Computed values

barium titanium oxide (BaTiO₃) [C222₁, no. 20]; DFT-r2SCAN; volume 13.7 Å³ per atom [experiment: BaTiO3 (R3m): volume = 12.84 Å³/atom (diffraction)]
Pt₄Si₇ [R-3m, no. 166]; DFT-r2SCAN; volume 16.0 Å³ per atom
PtHfGe [Pnma, no. 62]; DFT-r2SCAN; volume 16.8 Å³ per atom
RbNaSc2O4 [P63/mmc]; DFT-HSE06; volume 13.1 Å³ per atom
Mo₁₁Ta₂As₄ [C2/m, no. 12]; DFT-r2SCAN; volume 16.5 Å³ per atom
ReGe2 [C2/m]; DFT (LDA); volume 15.5 Å³ per atom
Ta₂₈Sb₅Se₄ [P-42m, no. 111]; DFT-r2SCAN; volume 20.6 Å³ per atom
Al₅Ni₈Mn₇ [P4/mmm, no. 123]; DFT-r2SCAN; volume 12.5 Å³ per atom